As measured, In0.5Ga0.5Sb (alloy, F-43m) has a band gap of 0.34 eV and a band gap of 0.43 eV.
Task: estimate the HSEsol result for CuPt-ordered In0.5Ga0.5Sb.
Answer: calculated minimum vertical gap between the valence and conduction bands 0.19 eV, calculated band-gap energy (incl. SOC) 0.00 eV, theoretical density 5.74 g cm⁻³ and E_compound − E_competing phases 24 meV atom⁻¹

Task: estimate the r2SCANh result for weberite-type Na2Te2O7.
Answer: net magnetization 0.00 μB/atom

In experiments on GaSe0.5S0.5 (alloy, P63/mmc), the electronic permittivity is 6.21 (single-oscillator fit of optical refractive index).
Task: estimate the r2SCAN result for trigonal ordered GaSe0.5S0.5 (P-3m1).
Answer: electronic dielectric permittivity εel (r2SCAN meta-GGA) 6.29

Task: estimate the full matrix elements in PBEsol, on HSE06's bands result for Cu2MgSiTe4 (I-42m).
Answer: electron mobility calculated with full electron–phonon matrix elements 310 cm² V⁻¹ s⁻¹

Q: What does r2SCAN+rVV10 give for rhombohedral ordered YSe0.8S0.2 (R-3m)?
A: The rigidity modulus is 39 GPa and the modulus of elasticity is 103 GPa.

Task: estimate the r2SCAN result for orthorhombic Hf2TiN (Immm).
Answer: transport spin polarisation Pt (negative for minority spin) 0.00 %, ħω_p (minimum over directions) 2.85 eV, largest plasma energy ħω_p along any direction 4.66 eV, electron mean free path–resistivity product λρ_0 16.6 10⁻¹⁶ Ω m², resistivity × electron MFP, best axis 9.6 10⁻¹⁶ Ω m² and highest ρλ among the transport axes 28.8 10⁻¹⁶ Ω m²

Task: estimate the r2SCAN+rVV10 result for cubic Al4Bi3As (P-43m).
Answer: r2SCAN Boltzmann-transport lattice thermal conductivity κl along the best-conducting direction at 300 K 17.81 W/(m·K)

Task: estimate the r2SCAN+U result for monoclinic chromium orthoniobate (C2/m).
Answer: formation enthalpy -2.75 eV per atom